First-principles data

## RuCuAl (No. 216)
DFT (PBE) results
mean atomic volume: 15.2 Å3/atom

## NiAs-type MoN (P63/mmc), -1% uniaxial strain along [1-100]
DFT (LDA) results
mean atomic volume: 9.6 Å3/atom
observed: unstrained MoN (P63mc): volume 10.01 Å³/atom (diffraction)

## Ga4Se3S (R3m)
PBE+D3(BJ) results
mean atomic volume: 23.6 Å3/atom

## hexagonal close-packed palladium
DFT (PBE) results
mean atomic volume: 15.4 Å3/atom
observed: Pd (Fm-3m): volume 14.75 Å³/atom (diffraction)

## In3Ga3As5Sb (Pm)
DFT (PBE) results
mean atomic volume: 27.7 Å3/atom

## CdAs$_{2}$O$_{6}$ (cadmium metaarsenate) (No. 162)
DFT (PBEsol) results
mean atomic volume: 11.2 Å3/atom
observed: volume 10.91 Å³/atom (293 K, diffraction)

## PbC$_{5}$ (No. 156)
DFT (r2SCAN) results
mean atomic volume: 9.7 Å3/atom

## SnCuO$_{2}$ (No. 99)
r²SCAN+D3(BJ) results
mean atomic volume: 15.9 Å3/atom

## GaAlAs$_{2}$ (No. 156), (0001) plane strained biaxially by +2%
DFT (PBEsol) results
mean atomic volume: 23.7 Å3/atom

## GeSi$_{7}$ (No. 8)
DFT (r2SCAN) results
mean atomic volume: 20.4 Å3/atom

## SnZnO$_{2}$ (No. 99)
r²SCAN+D3(BJ) results
mean atomic volume: 16.8 Å3/atom

## SnSiO$_{4}$ (No. 88)
DFT (PBE) results
mean atomic volume: 10.1 Å3/atom

## TiCoNi$_{2}$Al$_{2}$ (No. 156)
DFT (PBE) results
mean atomic volume: 12.4 Å3/atom

## NaCl-type sodium iodide
SCAN results
mean atomic volume: 33.1 Å3/atom
observed: volume 33.90 Å³/atom (diffraction)

## Ti2InC (P63/mmc)
DFT (r2SCAN) results
mean atomic volume: 15.0 Å3/atom

## cubic potassium borohydride (No. 216), -1% axial strain in the [110] direction
DFT (PBE) results
mean atomic volume: 12.5 Å3/atom
observed: unstrained KBH4 (P42/nmc): volume 12.01 Å³/atom (diffraction)